compound; space group; case; functional; remark; result; expt.
GaBP2; R3m; (11-20) surface, 7.1 Å film; r2SCAN; -; calculated band gap 1.03 eV; -
rhombohedral Al₃BiO₆; R3; -; PBEsol; -; "density 6.406 g/cm³; mean distance to the nearest neighbour 1.926 Å; lattice constant a 5.088 Å; lattice constant c 13.38 Å; mean distance from Al to its 6 nearest neighbours 1.946 Å"; -
tetragonal Si₃CGe₂(100) slab; I4̄m2; film 5.5 angstroms in thickness; PBE; -; surface energy 0.95 J/m²; -
rhombohedral Ru₄GeSi₃; R3; neutral Si vacancy defect (Vac(Si)), 32-site supercell, all Δμ = 0 relative to the elemental phases; rev-vdW-DF2; doubtful: it includes the strain energy of another functional's geometry; defect formation energy 2.76 eV; -
tetragonal HZO (HfZrO₄); I4₁/a; -; PBEsol; doubtful: it includes the strain energy of another functional's geometry; energy of formation -3.52 eV per atom; -
NaInW2O8; P2; neutral O vacancy (site 3 of 4), 24-atom cell; HSE06+D3(BJ)-ATM; -; "calculated widest gap near the Fermi level 2.414 eV; calculated gap between filled and empty levels 2.414 eV"; -
monoclinic HgMg₃Zn₂S₄Se₂; Cm; -; PW91; doubtful: it includes the strain energy of another functional's geometry; energy of formation -0.98 eV per atom; -
monoclinic TiTaGe₂Si₂(100) slab; C2; film 8.5 angstroms in thickness; r2SCAN; -; density of states within about 0.2 eV of the Fermi level 0.465 states/eV per atom; -
Ni3Al4; C2/m; -; PBE; -; density of states within about 0.2 eV of the Fermi level 0.506 states/eV per atom; -
monoclinic Sc₂AlGaN₄; Cm; -; r2SCAN; doubtful: it includes the strain energy of another functional's geometry; energy of mixing from ScAlN2 and ScGaN2 in the C2/m structure 2.999 meV/atom; -
hexagonal tantalum ditelluride (TaTe₂); P6₃/mmc; -; PBE+D3(BJ); -; volume 25.1 Å³ per atom; TaTe2 (C2/m): volume 26.32 Å³/atom (diffraction)
antimony tritelluride (Sb₂Te₃); -; Br atom occupying a Te lattice site (Br(Te)) (6-fold site) in a sheet, 16.7% Br doping; PW91; -; work function 3.85 eV; -
aluminum arsenide (AlAs); -; -; HSE06+D3(BJ); -; calculated band gap 2.17 eV; band gap 2.17 eV (298 K)
thortveitite-type YDS(110) slab; -; film 10.8 angstroms in thickness; HSE06@PBE; -; calculated smallest direct gap 5.854 eV; -
indium(III) nitride (InN); -; (112̄0) surface, film 3.5 angstroms in thickness; LDA; doubtful: it includes the strain energy of another functional's geometry; surface energy 1.38 J/m²; -
monoclinic TaWSi₄(100) slab; C2/m; film 4.0 angstroms in thickness; r2SCAN; -; work function 4.42 eV; -
monoclinic SnGeSe₂; P2₁/m; free-standing 2D crystal, 2 layers thick; rev-vdW-DF2; -; mean electron mass 0.17 electron masses; -
tetragonal LaSi₂TaO₈; I4̄m2; -; PBE; -; "elastic constant C33 429.1 GPa; elastic constant C44 54.62 GPa; Poisson's ratio (Hill average) 0.330; longitudinal speed of sound in a polycrystal 6.824 km/s; transverse speed of sound in a polycrystal 3.435 km/s; elastic Debye temperature 499.9 K"; -
TaAl; P-6m2; (11-20) surface, 4.4 Å film; r2SCAN; -; work function 3.87 eV; -
trigonal TaMoN₂; P3̄m1; neutral Mo vacancy defect (Vac(Mo)), cell size N_atoms = 36; PBE; -; density of states within about 0.4 eV of the Fermi level 0.349 states/eV per atom; -
monoclinic Ga₃Al₂P₄As(010) slab; Cm; film 5.8 angstroms in thickness; PBE; -; electron affinity 4.96 eV; -
hexagonal VMoN₂(112̄0) slab; P6̄m2; film 5.6 angstroms in thickness; r2SCAN; -; surface energy 2.50 J/m²; -
monoclinic Bi₂Sb₂SeTe₅; Pm; free-standing 2D crystal, 2 layers thick; PBE+D3(BJ); doubtful; ionization potential 5.08 eV; -
Ca2NH; P-3m1; (11-20) surface, 3.5 Å film; PBE; -; "distance between the film's outermost nuclei 1.565 Å; shortest distance between two atoms 2.194 Å"; -
Ru3Rh; Cmcm; (001) surface, 8.6 Å film; LDA; -; density of states within about 0.2 eV of the Fermi level 1.206 states/eV per atom; -
monoclinic Ge₃CSi₁₂; Pm; -; PBE; -; density of states within about 0.4 eV of the Fermi level 0.072 states/eV per atom; -
trigonal InGa₃Se₄; P3m1; neutral Se vacancy defect (Vac(Se)) (site 2 of 4), 32-site supercell, all Δμ = 0 relative to the elemental phases; MACE-MPA-0+D3(BJ) (machine-learned potential); -; defect formation energy 3.00 eV; -
orthorhombic TaNbP₂(100) slab; Imm2; film 10.0 angstroms in thickness; PBEsol; doubtful: it includes the strain energy of another functional's geometry; surface energy 2.99 J/m²; -
monoclinic TiSn₂Si₃O₁₂; P2; -; PBE+U; doubtful: it includes the strain energy of another functional's geometry; energy of mixing from TiSiO4 and SnSiO4 in the P2 structure -3.782 meV/atom; -
C15b MgCu₄Sn; -; Sb atom occupying a Sn lattice site (Sb(Sn)), 1 in every 4 substituted; PBE; -; substitution energy 0.20 eV; -
orthorhombic SrCaC₂O₆; Pmc2₁; neutral Ca vacancy defect (Vac(Ca)), cell size N_atoms = 40; WC; -; "calculated widest gap near the Fermi level 5.005 eV; calculated gap between filled and empty levels 0.000 eV"; -
Ge2SSe; Pmc21; -; rev-vdW-DF2; -; volume 22.3 Å³ per atom; -